Computed values

Sr5TeS4 (I4/mmm)
functional: DFT-r2SCAN
cell volume per atom: 29.8 Å3/atom

Fe2Te (Cmcm)
functional: r2SCAN+rVV10
cell volume per atom: 19.0 Å3/atom

RbMnI3 (P6_3/mmc)
functional: r2SCAN+U
cell volume per atom: 40.4 Å3/atom

CsCoO2 (C2/c)
functional: r2SCAN+U
cell volume per atom: 19.3 Å3/atom

V2MoO8 (P1), non-spin-polarized
functional: r2SCAN+rVV10
cell volume per atom: 12.9 Å3/atom
experimental value: V2MoO8 (Cmm2): volume 13.18 Å³/atom (diffraction)

MgFe6P4 (P-6m2)
functional: DFT-r2SCAN
cell volume per atom: 12.1 Å3/atom

MgPt(CN)2 (R-3m)
functional: DFT-r2SCAN
cell volume per atom: 12.1 Å3/atom

Li12Cu5Al3 (Pmm2)
functional: DFT-PBE
cell volume per atom: 15.6 Å3/atom

TlAl3Te5 (Cm)
functional: HSEsol
cell volume per atom: 34.0 Å3/atom

Ca2RuCu (Amm2)
functional: DFT-r2SCAN
cell volume per atom: 23.1 Å3/atom

FeNiSi2 (R3)
functional: DFT-r2SCAN
cell volume per atom: 10.8 Å3/atom

UB (C2/m)
functional: DFT-r2SCAN
cell volume per atom: 13.2 Å3/atom